Computed values

Crystal; Symmetry; Theory; Remark; Volume [Å³ per atom]; measured
Be2SiO4; R-3; PBE+D3; -; 8.9; volume = 8.82 Å³/atom (diffraction)
AlSb; -; OFR2; -; 29.0; volume = 28.86 Å³/atom (diffraction)
TaMn2; No. 194; PET-OMat (a learned potential that was trained on PBE), at its own relaxed structure and not DFT's; -; 13.1; volume = 13.26 Å³/atom (diffraction)
filled skutterudite CeFe4P12; Im-3; r²SCAN+D4; -; 13.6; -
NaBrO3; P213; HSEsol; -; 14.6; volume = 15.09 Å³/atom (diffraction)
brannerite-type MgV2O6; No. 12; rVV10; -; 11.5; volume = 11.28 Å³/atom (diffraction)
spinel CdIn2S4; -; MS2; -; 23.1; volume = 22.48 Å³/atom (diffraction)
YTe3; No. 63; HSEsol; -; 29.1; -
Bi2MnTe4; R-3m; revPBE; it relaxed far from the starting structure; 41.3; volume = 31.69 Å³/atom (diffraction)
Na2Ti2As2O; No. 139; HSE06+D3; -; 16.8; -
TiAl3-type TaPd3; -; HSE; -; 15.1; volume = 15.01 Å³/atom (diffraction)
LaB6; Pm-3m; HSE06+D3; -; 9.9; volume = 10.26 Å³/atom (diffraction)
RbTiO(AsO4); No. 33; revPBE; -; 16.0; volume = 14.78 Å³/atom (10 K, diffraction)
KH3Se2O6; No. 60; HSE; -; 14.4; -
CdI2-type ZrSe2; -; revPBE; it relaxed far from the starting structure; 38.2; -
spinel-type K2Cd(CN)4; -; RPBE; -; 27.2; volume = 24.06 Å³/atom (diffraction)
scheelite-type PbWO4; I41/a; LDA; -; 14.2; volume = 14.91 Å³/atom (1 K, diffraction)
Fe2TiO4; No. 74; rVV10; -; 10.9; Fe2TiO4 (Fd-3m): volume = 11.14 Å³/atom (diffraction)
NaV2O5; Pmmn; HSEsol; -; 12.0; volume = 12.25 Å³/atom (295 K, diffraction)
Li(H2SeO3)(HSeO3); No. 7; r²SCAN0; -; 10.6; volume = 10.77 Å³/atom (diffraction)
BaHo2ZnO5; No. 62; r²SCANh; -; 13.5; volume = 13.87 Å³/atom (diffraction)
KAl3(SO4)2(OH)6; No. 166; B3LYP; -; 9.8; volume = 9.42 Å³/atom (diffraction)
CsMnBr3; No. 194; HSE06+D3; -; 31.6; volume = 32.76 Å³/atom (diffraction)
Cu2NiSn; No. 225; r²SCAN; -; 13.5; volume = 13.26 Å³/atom (diffraction)